Crystal	Symmetry	System	Functional	Remark	Result	observed
zircon-type LuPO4	I41/amd	(110) surface, 9.6 Å film	HSE06@PBE	-	computed band gap 6.5 eV	bulk LuPO4 (I41/amd): band gap 8.27 eV (approximate value)
AlBN2	-	sheet	PBEsol	-	ionization potential 5.4 eV	-
Cd3SSe2	#71	(001) facet, t_film = 11.8 Å	PBEsol	-	work function 5.0 eV	-
cubic CdS	#216	-	PBE0@PBE	-	computed band gap 2.6 eV	band gap 2.4 eV (zincblende, 300 K, direct)
LiAgCl2	P4/mmm	(110) surface, 10.7 Å film	PBEsol	-	ionization potential 5.1 eV	-
MgTiO3	#12	-	rigid-ion Morse (force field)	without LO-TO splitting	highest zone-center phonon frequency 815 cm⁻¹	MgTiO3 (R-3): highest zone-centre phonon 714 cm⁻¹ (powder, 293 K, Raman spectroscopy)
LiScO2	#92	-	MACE-MPA-0 (machine-learned potential)	-	formation energy -3.0 eV per atom	-
HfRh3	Pm-3m	Ta substituting for Hf, 1 in 8	r²SCAN	-	density of states within about 0.4 eV of the Fermi level 0.811 states/eV per atom	-
Cs2ClBr	P4/mmm	-	PBEsol	-	lattice constant a 5.891 Å; lattice constant c 4.168 Å	-
Al2GaP3	P3m1	Pb substituting for Al (site 2 of 2), 1 in 8	PBE	doubtful: the moment doesn't fit the electron count, so bands are partly filled on this k-mesh	net spin moment of the cell 0.554 μB; largest spin moment on one atom 0.074 μB	-
YSc3Al2N6	#156	-	PBE	-	formation energy -1.5 eV per atom	-
Au5CuSn6	P-3m1	(10-10) surface, 7.5 Å film	PBEsol	-	surface energy 0.8 J/m²	-
gamma-Y2Si2O7	#14	(010) facet, t_film = 16.2 Å	HSE06@PBE	-	ionization potential 7.7 eV	-
Ti6Ni16Ge7	Fm-3m	Hf substituting for Ti, 1 in 6	r²SCAN	-	density of states within about 0.4 eV of the Fermi level 0.632 states/eV per atom	-
Mo2Fe	#69	(001) facet, t_film = 12.9 Å	PW91	doubtful: it includes the strain energy of another functional's geometry	surface energy 3.0 J/m²	-
AlSb	#119	(100) facet, t_film = 13.7 Å	r²SCAN	-	work function 4.2 eV	AlSb (zincblende, F-43m): work function 4.86 eV
3C-SiC	F-43m	(110) surface, 6.2 Å film, hydrogen-capped	HSE06@PBE	-	computed band gap 3.4 eV	bulk SiC (3C, F-43m): band gap 2.36 eV (300 K)
In2Ga4PAs5	Pmm2	-	PBEsol	-	computed widest gap near the Fermi level 0.205 eV; computed gap between filled and empty levels 0.205 eV	-
ZrSiTe	#129	neutral Si vacancy (VSi), 24-atom simulation cell, with respect to the elemental phases	PBE	doubtful: it includes the strain energy of another functional's geometry	formation energy 2.2 eV	-
CoNi3HfZrSi4	#3	-	MACE-MPA-0 (machine-learned potential)	-	formation energy -0.8 eV per atom	-
alpha-quartz SiO2	P3121	neutral Li interstitial, 27-atom cell, Si-rich	PBE	-	formation energy 1.3 eV	-
ordered Sn0.5Ge0.5O2	#65	(010) facet, t_film = 13.1 Å	PBE	-	electron affinity 6.8 eV	-
TiTaSi4	#22	Ni substituting for Si (NiSi) (14-fold site), sublattice concentration 1/24	PBEsol	-	substitution energy 0.8 eV	-
NbW2CN2	#187	Ta substituting for W (TaW), biaxially strained by -2.4% in the ordered crystal's own (0001) plane, 1 out of 8	PBE	doubtful: it includes the strain energy of another functional's geometry	substitution energy -1.4 eV	-
CuAu-type NiPt	-	(110) facet, t_film = 15.4 Å	LDA	-	computed band gap 0.0 eV	bulk Pt0.5Ni0.5 (alloy, disordered fcc, Fm-3m): band gap 0 eV (a metal, no gap)
ordered WSe0.5Te1.5	#6	Bi substituting for Te (BiTe) (site 1 of 6), sublattice concentration 1/12	PBE+D3(BJ)	-	lattice constant a 6.307 Å; lattice constant b 3.401 Å; lattice constant c 13.31 Å; mean distance from the doped site to its 3 nearest neighbours 2.937 Å; change in volume per atom -0.395 %	-
Hf4Sn2SiGeO16	#47	-	r²SCAN	doubtful: it includes the strain energy of another functional's geometry	formation energy -2.9 eV per atom	-
zincblende CdSe	-	-	PBEsol	-	volume 28 Å³ per atom	CdSe (P63mc): volume 28.05 Å³/atom (diffraction)
GaBAs2	#160	(11-20) facet, t_film = 7.4 Å	HSE03	-	electron affinity 4.2 eV	-
Sc2GaN3	#71	(010) facet, t_film = 9.0 Å	PBEsol	doubtful: it includes the strain energy of another functional's geometry	surface energy 1.2 J/m²	-
ZnCd2Hg3Te6	P1	-	MACE-MPA-0 (machine-learned potential)	-	volume 36 Å³ per atom	-
RuAl2	#164	(10-10) facet, t_film = 9.9 Å	PBEsol	-	surface energy 1.8 J/m²	-